Calculated properties

Within HSE06, Ag2Sb2MnSe6 (C2/c) is found to have a calculated band gap of 0.00 eV.

rock salt YSe (-0.8% uniaxial strain along [001]) was studied in HSE06, where its electronic DOS in a window of about ±0.2 eV centered on the Fermi energy equals 0.444 states/eV per atom, its mean magnitude of the group velocity on the Fermi surface equals 9.436 10⁵ m/s, its E(ε) − E(0) equals 0.911 meV atom⁻¹ and its uniaxial tensile stress (negative in compression) equals -1.638 GPa.

LaSeH (P-6m2) was studied in WC, where its lowest q = 0 optical phonon frequency ν_opt (minus sign if imaginary) equals 151.1 cm-1, its threshold energy for strong absorption (10 per micrometer) equals 2.857 eV, its R(589 nm) equals 28.91 %, its index of refraction at 589 nm equals 3.326, its k (589 nm) equals 0.001 and its index of refraction at 193 nm equals 1.826.

Fe3InCd2 (P4/mmm) was studied in LDA, where its net magnetization equals 1.13 μB per atom.

Ta₃Zr₃Si₄ (No. 38) was studied in BLYP, where its electronic DOS in a window of about ±0.2 eV centered on the Fermi energy equals 0.338 states/eV per atom.

Within MACE-MPA-0 (machine-learned potential), In₂Sr₆O (No. 225) (+1% uniaxial strain along [111]) is found to have a cell volume per atom of 34.2 Å³/atom.

Ni2Cu5 (C2/c) was studied in PBEsol, where its electronic DOS in a window of about ±0.4 eV centered on the Fermi energy equals 0.758 states/eV per atom.

Cd₃BeTe₄ (No. 121) (+2.25% shear strain between [100] and [001]) was studied in PBEsol, where its E(ε) − E(0) equals 1.197 meV atom⁻¹ and its stress in shear equals 0.559 GPa.

UFeSn (P-62m) was studied in PBEsol+SOC (remark: doubtful), where its net magnetization equals 0.32 μB per atom.

In experiments on CdP2 (Pna21), the volume is 23.07 Å³/atom (diffraction). Within MACE-MPA-0 (machine-learned potential), CdP2 (Pna21) is found to have a cell volume per atom of 23.6 Å³/atom.

Within EAM (force field), Fe5Co2Pt (R3m) (+4.5% biaxial strain in the (0001) plane, other dimensions held) is found to have an E(ε) − E(0) of 64.92 meV atom⁻¹ and an average in-plane stress (tensile positive) of 17.73 GPa.

Within MACE-MPA-0 (machine-learned potential), PdCaGe (No. 14) (on the lattice of CaPdSi) is found to have a Voigt–Reuss–Hill shear modulus of 30.88 GPa, a Young's modulus E in the Hill approximation of 81.76 GPa, a Poisson's ratio νH in the Hill approximation of 0.324, a polycrystalline longitudinal sound velocity of 4.404 km s⁻¹, a transverse elastic wave velocity in the polycrystal of 2.248 km s⁻¹ and a Debye temperature derived from elastic moduli of 277.0 K.